Calculated properties

rock-salt strontium polonide, (001) facet, film 16.9 angstroms in thickness
functional: HSE06
electron affinity χ: 2.39 eV

tetragonal Y5AgCu2 (I4/mcm, No. 140), point defect V_Y (q = 0) (14-fold site), supercell of 32 atoms
functional: r2SCAN+SOC
DOS near E_F (about ±0.4 eV): 1.094 states/eV per atom

tetragonal W2Cu5Pt7Ni2 (I-42m, No. 121)
functional: r2SCAN
remark: doubtful: it includes the strain energy of another functional's geometry
formation energy: -0.07 eV/atom

2H-barium nickel trioxide (P63/mmc, No. 194), point defect Nb_Ni, 1 out of 6
functional: PBE0
remark: doubtful: the run may have ended in a false, metastable or unconverged electronic or spin state
calculated width of the largest electronic gap close to E_F: 2.274 eV
calculated gap between the highest occupied and lowest unoccupied levels: 0.000 eV

trigonal Ag2HfCl6 (P-31m, No. 162), two-dimensional crystal, 2L
functional: HSE06+D3
ionization potential (IP): 7.94 eV

B27 titanium monosilicide, point defect Mg_Si, 12.5% Mg substitution
functional: r2SCAN
DOS near E_F (about ±0.4 eV): 0.516 states/eV per atom

orthorhombic Pb2SSe (Fmmm, No. 69), (100) facet, film 10.6 angstroms in thickness
functional: PBEsol
specific surface energy: 0.53 J m⁻²

Sc2Ir3Ga (P-3m1)
functional: r2SCAN
DOS near E_F (about ±0.4 eV): 0.147 states/eV per atom

orthorhombic IrRh3 (Pmmm, No. 47), (110) facet, film 6.6 angstroms in thickness
functional: SOGGA
work function: 5.20 eV

hexagonal Y3Ag3Si2Ge (P-62m, No. 189)
functional: LDA
remark: doubtful: it includes the strain energy of another functional's geometry
formation energy: -0.70 eV/atom

NiZn2Al6 (P31m), neutral Zn vacancy, 27-atom cell, from the pure elements
functional: LDA
remark: doubtful: it includes the strain energy of another functional's geometry
formation energy E_f: 1.16 eV

tetragonal MgCdHg6S8 (P-42m, No. 111), point defect Br_S (next to 1 Cd and 3 Hg), 1 out of 16
functional: r2SCAN
substitution energy: 0.03 eV

GaAl3P3Sb (P3m1), neutral Al vacancy (next to 4 P), 32-atom cell
functional: mTASK
remark: doubtful: the moment doesn't fit the electron count, so bands are partly filled on this k-mesh
calculated width of the largest electronic gap close to E_F: 0.959 eV
calculated gap between the highest occupied and lowest unoccupied levels: 0.000 eV

monoclinic AuTlBr4 (C2/m, No. 12), two-dimensional crystal, 4L
functional: r2SCAN+rVV10
mean distance to the closest neighbouring atom: 2.606 Å
thickness t measured between outermost atomic centres: 22.79 Å
mean spacing of neighbouring layers: 6.436 Å

TiRuSi (Pnma), (100) surface, 9.0 Å film
functional: r2SCAN
specific surface energy: 2.75 J m⁻²

monoclinic LaPd2F8 (C2/m, No. 12)
functional: HSE06
remark: doubtful: a missing or small moment may come from starting with too little spin, or none
DOS near E_F (about ±0.4 eV): 0.203 states/eV per atom

tetragonal TaVW4 (P4/mmm, No. 123), point defect v_W (q = 0) (next to 4 Ta, 1 V and 9 W), vs. pure elements, 24 atoms/cell
functional: r2SCAN
formation energy E_f: 3.94 eV

monoclinic La2Ag2O5 (C2/m, No. 12), (100) facet, film 18.4 angstroms in thickness
functional: r2SCAN-L
DOS near E_F (about ±0.2 eV): 0.285 states/eV per atom

orthorhombic La3Ir4P4 (Immm, No. 71), point defect Pt_Ir (4-fold site), 1 out of 12
functional: PBEsol
substitution energy: 0.17 eV

tetragonal Hf2Cu2GeSiBi2 (P-4m2, No. 115)
functional: r2SCAN
a: 3.840 Å
unit-cell edge length c: 10.53 Å
ρ: 10.73 g/cm³
mean distance to the closest neighbouring atom: 2.747 Å
average bond length from Bi to its 8 closest atoms: 2.866 Å

TiMoAl2 (Imm2), (010) surface, 12.6 Å film
functional: r2SCAN
mean distance to the closest neighbouring atom: 2.673 Å
film thickness (nucleus to nucleus): 10.69 Å
min. internuclear distance: 2.591 Å

Ir2CoAl, (11-20) film, about 8 Å thick, with Zn for the outermost Al
functional: PBEsol
DOS near E_F (about ±0.2 eV): 1.146 states/eV per atom
spin polarization ratio near the Fermi energy: -19.72 %
maximum local spin moment: 1.504 μB

tetragonal Sn2TiO4 (P42/mbc, No. 135)
functional: DSH
calculated width of the largest electronic gap close to E_F: 2.369 eV
calculated gap between the highest occupied and lowest unoccupied levels: 2.369 eV
measured: band gap 1.5 eV (powder, surface photovoltage spectroscopy)

triclinic H3CdSI3 (P1, No. 1), two-dimensional crystal, 4L
functional: GAM
CBM effective mass: 0.40 m0